Crystal  Symmetry  System  Functional  Remark  Result  experiment
CeTeH  No. 194  -  PBEsol  -  density 7.284 g/cm³; mean distance to the nearest neighbour 2.626 Å; lattice constant a 4.074 Å; lattice constant c 8.525 Å; mean distance from the Te site to its 12 nearest neighbours 3.174 Å  -
KLaSe2  No. 166  -  MS2  -  hole mass (harmonic mean over directions) 0.675 m_e  -
ScGaAlN3  No. 156  +1% uniaxial strain along [1-100]  r²SCAN  -  volume 10 Å³ per atom  -
Cu2CdSiSSe3  No. 8  +1.6% uniaxial strain along [100]  r2SCAN+rVV10  -  energy relative to the unstrained cell 1.249 meV/atom; uniaxial stress, positive in tension 1.178 GPa  -
Ru5Si  No. 65  -  vdW-DF-cx  doubtful: it includes the strain energy of another functional's geometry  formation energy 0.0 eV per atom  -
γ-GaSe  No. 160  -  SevenNet-l3i5+D3(BJ) (machine-learned potential)  -  volume 25 Å³ per atom  GaSe (P63/mmc): volume 24.24 Å³/atom (diffraction)
Mg3CdTe4  No. 215  -  r²SCAN  -  volume 34 Å³ per atom  -
NiAuIn4  P4/mmm  -  WC  -  density of states within about 0.2 eV of the Fermi level 0.372 states/eV per atom  -